{"formula": "C6H6N2O2Te", "sg": "P-1", "xc": "r2SCAN+D3(BJ)", "formation energy from the elements [eV per atom]": -0.13}
{"formula": "Al5Ru6Ge", "sg": "Cmmm", "xc": "GGA-PBEsol", "cell volume per atom [Å³/atom]": 13.2}
{"formula": "Ni4ZrHf2Sb4", "sg": "I-42m", "xc": "TM", "calculated min. direct gap [eV]": 0.974}
{"formula": "Mg4NiGdGe2", "sg": "R-3m", "xc": "GGA-PBEsol", "DOS within ~0.2 eV of E_F [states/eV per atom]": 0.397, "spin polarization P close to the Fermi level [%]": 2.60, "largest on-site spin moment [μ_B]": 6.783}
{"formula": "Pt4Pd2Ge3", "sg": "Amm2", "case": "uniaxial [010] strain of +1%", "xc": "PET-OMat-S (machine-learned potential)", "E(ε) − E(0) [meV per atom]": 0.473, "longitudinal stress in uniaxial tension (+) or compression (−) [GPa]": 0.932}
{"formula": "Ir4Ru5Nb3", "sg": "Pmmm", "xc": "MS1", "cell volume per atom [Å³/atom]": 14.4}
{"formula": "NiNbSi3", "sg": "Cmmm", "case": "uniaxial [001] strain of +0.8%", "xc": "HSE", "DOS within ~0.2 eV of E_F [states/eV per atom]": 0.400, "E(ε) − E(0) [meV per atom]": 0.610, "longitudinal stress in uniaxial tension (+) or compression (−) [GPa]": 1.804}
{"formula": "MnB", "sg": "Cmcm", "case": "biaxially strained by -0.8% in the (010) plane", "xc": "HSE", "DOS within ~0.2 eV of E_F [states/eV per atom]": 0.271, "spin polarization P close to the Fermi level [%]": 1.07, "largest on-site spin moment [μ_B]": 2.590}
{"formula": "PtY2", "sg": "Pnma", "xc": "r²SCAN", "unit cell dimension a [Å]": 7.153, "cell parameter along the b axis [Å]": 4.790, "c-axis lattice parameter [Å]": 8.821, "crystal density [g/cc]": 8.194, "mean NN distance [Å]": 2.838}
{"formula": "AlCo4Nb", "sg": "F-43m", "xc": "RPA@r2SCAN", "formation energy from the elements [eV per atom]": -0.14}
{"formula": "Sn2Ga4FeSc2", "sg": "I4/mmm", "case": "biaxially strained by +0.75% in the (001) plane", "xc": "HSE", "remark": "doubtful", "DOS within ~0.2 eV of E_F [states/eV per atom]": 0.203}
{"formula": "Co2NpGe2", "sg": "I4/mmm", "xc": "r2SCAN+SOC", "calculated VBM–CBM gap [eV]": 0.00}
{"formula": "Ta2As2SO", "sg": "P-1", "xc": "MACE-MPA-0 (machine-learned potential)", "remark": "doubtful: it relaxed to a cell whose proportions differ from the given one's by over 8%", "cell volume per atom [Å³/atom]": 17.4}
{"formula": "NbTi2Sb", "sg": "Ama2", "case": "biaxially strained by -2.25% in the (001) plane", "xc": "PET-OMat-S (machine-learned potential)", "cell volume per atom [Å³/atom]": 17.7}
{"formula": "TlFe2Te3", "sg": "Cmcm", "case": "++−− spin pattern", "xc": "MS0", "net magnetization [μB/atom]": 0.00}
{"formula": "C13H10N4O5", "sg": "C2", "xc": "r2SCAN+D4", "cell volume per atom [Å³/atom]": 9.6, "experimental value": "volume = 9.89 Å³/atom (120 K, diffraction)"}
{"formula": "TiCu2N2", "sg": "P-3m1", "xc": "GAM", "second-order elastic constant C33 [GPa]": 172.2, "second-order elastic constant C44 [GPa]": 28.80, "Poisson's ratio (Voigt–Reuss–Hill average)": 0.326, "longitudinal sound speed in the polycrystalline material [km/s]": 5.798, "transverse sound velocity v_t of the polycrystalline aggregate [km/s]": 2.949, "Debye temperature Θ_D from the average sound velocity [K]": 444.4}
{"formula": "InScYN3", "sg": "Imm2", "xc": "GGA-PBEsol", "m_e* [m_0]": 0.38}
{"formula": "Ga3PdAgRhY3", "sg": "P-6", "case": "uniaxial [11-20] strain of +1.5%", "xc": "WC", "DOS within ~0.2 eV of E_F [states/eV per atom]": 0.786}
{"formula": "CuHg7", "sg": "I4/mmm", "xc": "r²SCAN", "remark": "doubtful: it relaxed to a cell whose proportions differ from the given one's by over 8%", "lowest zone-center optical phonon frequency (negative if imaginary) [cm-1]": -49.58}
{"formula": "Ti3Nb3Pt2", "sg": "R32", "xc": "DFT-LDA", "formation energy from the elements [eV per atom]": -0.60}
{"formula": "Pb2H4O2SSe", "sg": "Pc", "xc": "rVV10", "m_e* [m_0]": 0.76}
{"formula": "Sb3InTe6", "sg": "R-3m", "case": "ordered R-3m structure with 0% unlike-atom pairs", "xc": "r2SCAN+D3(BJ)", "formation energy from the elements [eV per atom]": -0.20}
{"formula": "FePd6Ni", "sg": "P4/mmm", "xc": "GGA-PBEsol", "net magnetization [μB/atom]": 0.71}
{"formula": "Pt3Pd3Ge8", "sg": "Pm", "case": "ordered Pm structure with 75% unlike-atom pairs", "xc": "PET-OMat-S (machine-learned potential)", "formation energy from the elements [eV per atom]": -0.35}
{"formula": "Ni7Fe2Mn5", "sg": "P4/mmm", "case": "biaxially strained by +3.6% in the (001) plane", "xc": "HSE", "calculated VBM–CBM gap [eV]": 0.00}
{"formula": "Li3SbS4", "sg": "I4/mmm", "case": "pressure: 3 GPa", "xc": "r²SCAN", "dilatation ΔV/V [%]": -5.417}
{"formula": "Cr2Co3", "sg": "I4/mmm", "case": "at 20 GPa", "xc": "MS-PBEl", "remark": "doubtful", "net magnetization [μB/atom]": 0.36}
{"formula": "AuZrSb", "sg": "Pnma", "xc": "PET-MAD-S 1.6 (machine-learned potential)", "cell volume per atom [Å³/atom]": 21.6}
{"formula": "GaPt2La", "sg": "P6_3/mmc", "xc": "SevenNet-0 (machine-learned potential)", "second-order elastic constant C44 [GPa]": 27.01, "Poisson's ratio (Voigt–Reuss–Hill average)": 0.378, "longitudinal sound speed in the polycrystalline material [km/s]": 3.259, "transverse sound velocity v_t of the polycrystalline aggregate [km/s]": 1.444, "Debye temperature Θ_D from the average sound velocity [K]": 175.7}
{"formula": "Mo2SnSe8", "sg": "P-3m1", "xc": "r2SCAN+D3(BJ)", "calculated VBM–CBM gap [eV]": 0.00}
{"formula": "ThK4Se4", "sg": "C2/m", "xc": "HSE", "remark": "doubtful", "orientationally averaged effective hole mass (harmonic average) [m_0]": 1.352}